Crystal & Space group & Functional & Remark & Result & expt. \\
\hline
Hf2N & P42/mnm, tetragonal & r2SCAN & elastically unstable & elastic stiffness constant C11 154 GPa; elastic stiffness constant C12 333 GPa; elastic stiffness constant C13 109 GPa; elastic stiffness constant C33 423 GPa; elastic stiffness constant C44 147 GPa; elastic stiffness constant C66 132 GPa & - \\
Hf3Co2Rh & P4/mmm & r2SCAN & - & Vzz(Co) 0.49 ×10²¹ V/m²; (Vxx − Vyy)/Vzz at the Co site 0.00; magnitude of e²qQ/h at the Co site 5.01 MHz; highest Co NQR frequency 1.07 MHz; Vzz(Rh) -3.66 ×10²¹ V/m²; (Vxx − Vyy)/Vzz at the Rh site 0.00 & - \\
Sc6Au5Sn & Immm, orthorhombic & r2SCAN & - & ⟨V_Bader⟩(Sc) 11.3 Å3; ⟨V_Bader⟩(Au) 28.4 Å3; ⟨V_Bader⟩(Sn) 29.0 Å3 & - \\
Pd13Cu3 & Amm2, orthorhombic & r2SCAN & - & plasma frequency 4.53 eV; square root of the mean-square Fermi velocity 2.98 ×10⁵ m/s; ρ0 × λ 9.31 ×10⁻¹⁶ Ω m²; minimum plasma frequency 4.22 eV; largest intraband plasma frequency 4.75 eV; resistivity–mean free path product along the best axis 8.63 ×10⁻¹⁶ Ω m² & - \\
SrAg2Sn2 & I4/mmm, tetragonal & r2SCAN & - & ε′(633 nm) -12; imaginary dielectric function ε2(633 nm) 6.1 & - \\
V5Al2C3 & R-3m, rhombohedral & r2SCAN & - & Vzz(Al) -3.44 ×10²¹ V/m²; (Vxx − Vyy)/Vzz at the Al site 0.00; magnitude of e²qQ/h at the Al site 12.2 MHz; highest Al NQR frequency 3.66 MHz & - \\
Ti3Pt7 & C2/m, monoclinic & r2SCAN & - & unscreened free-carrier plasma energy ħω_p 2.26 eV; smallest eigenvalue of the unscreened plasma frequency tensor 1.43 eV; solar absorptance αs (opaque) 41 %; visible transmittance T_vis at a film thickness of 10 nm 11 %; hyperbolic spectral bandwidth Δ(ħω) 0.00 eV; absorptive part ε2 of the interband dielectric function averaged from 800 to 2500 nm 41 & - \\
Zr4GaSnN2 & P-6m2, hexagonal & r2SCAN & - & elastic shear modulus 87.7 GPa; Young's modulus of elasticity 221 GPa; Poisson's ratio ν 0.26; density 7.23 g/cc; bulk modulus B 152 GPa; universal anisotropy index A^U 0.11 & - \\
Sr2Ag3ZnAl4 & P-4m2, tetragonal & r2SCAN & - & resistivity–mean free path product along the worst axis 18.3 ×10⁻¹⁶ Ω m² & - \\
K3AcPu2Te6 & C2/m & r2SCAN+rVV10 & - & V/N 38 Å3/atom & - \\
C6H8Cl2N2Pd & P2/c & r2SCAN+rVV10 & - & ⟨V_Bader⟩(N) 11.5 Å3; ⟨V_Bader⟩(H) 5.2 Å3; ⟨V_Bader⟩(Pd) 17.1 Å3; ⟨V_Bader⟩(C) 10.6 Å3; ⟨V_Bader⟩(Cl) 31.2 Å3 & - \\
half-Heusler CePdBi & - & r2SCAN+rVV10 & - & occupation n_5d per Ce atom 2.1; centre of gravity of the occupied Ce 5d states with respect to the top of the valence band -2.39 eV; occupation n_4f per Ce atom 1.2; centre of gravity of the occupied Ce 4f states with respect to the top of the valence band -0.20 eV; occupation n_4d per Pd atom 9.2; centre of gravity of the occupied Pd 4d states with respect to the top of the valence band -3.28 eV & - \\
Ag2AlBS4 & I-4 & GW (G0W0@r2SCAN) & - & calculated Eg^dir 3.55 eV; spectral weight of the quasiparticle peak at the VBM 0.78; quasiparticle weight at the conduction band minimum 0.81; calculated band gap including spin-orbit coupling 3.37 eV; calculated smallest direct gap including spin–orbit coupling (SOC) 3.54 eV & - \\
Sr4HgTl3 & I4/mmm & r2SCAN & - & λ at the reflectance dip 540 nm; dip reflectance 54 % & - \\
InCr5Se8 & C2/m, monoclinic & r2SCAN & - & elastic stiffness constant C46 8.4 GPa & - \\
demicheleite-(I) (BiSI) & - & HSE06 & - & calculated Eg^dir 2.50 eV; calculated band gap including spin-orbit coupling 1.67 eV; calculated smallest direct gap including spin–orbit coupling (SOC) 1.69 eV & smallest direct gap 1.63 eV (room-temperature photoluminescence peak), band gap 1.5 eV (powder, room-temperature diffuse reflectance) \\
La6AuSn2 & P-62m, hexagonal & r2SCAN & metallic, and in good metals electrons carry most of the heat & B/G 2.73; longitudinal sound velocity 3.14 km s⁻¹; transverse speed of sound 1.56 km s⁻¹; average sound velocity 1.75 km s⁻¹; characteristic Debye temperature Θ 162 K; minimal lattice thermal conductivity (k_min) 0.34 W/(m K) & - \\
YRuSi & Pnma, orthorhombic & r2SCAN & - & optical absorption per unit volume of a small spherical particle in water between 400 and 700 nm 14 μm²/μm³; optical absorption per unit volume of a small spherical particle in water between 700 and 1350 nm 5.7 μm²/μm³ & - \\
Ag2CoPdF6 & P-1, triclinic & r2SCAN+U & - & net magnetic moment μ 0.0 Bohr magnetons per atom & - \\
C14H6Cl2F4N6 & P21/c, monoclinic & r2SCAN & - & electronic band gap at the r2SCAN level without SOC 2.04 eV & - \\
Ca3Zn8Ga3 & Immm & r2SCAN & - & plasma frequency 4.68 eV; square root of the mean-square Fermi velocity 6.58 ×10⁵ m/s; ρ0 × λ 16.0 ×10⁻¹⁶ Ω m²; minimum plasma frequency 4.05 eV; largest intraband plasma frequency 5.70 eV; resistivity–mean free path product along the best axis 11.1 ×10⁻¹⁶ Ω m² & - \\
AgBiS2 & R-3m, rhombohedral & r2SCAN+rVV10 shifted to the HSE06 gap & - & calculated energy difference ΔE (absorption onset minus band gap) 0.76 eV; photon energy at which the direct absorption coefficient reaches 10 μm⁻¹ 2.87 eV; coefficient of direct absorption for 589 nm light 0.00 per μm; ideal solar cell efficiency η (thickness L = 0.5 μm, direct absorption) 6.1 % & - \\
BaLaAgTeSe2 & Cmcm, orthorhombic & r2SCAN+rVV10 & - & energy separation between the two highest valence bands 0.05 eV & - \\
Hg2PaF6 & P-31m, trigonal & r2SCAN & - & formation energy from the elements -3.0 eV/atom & - \\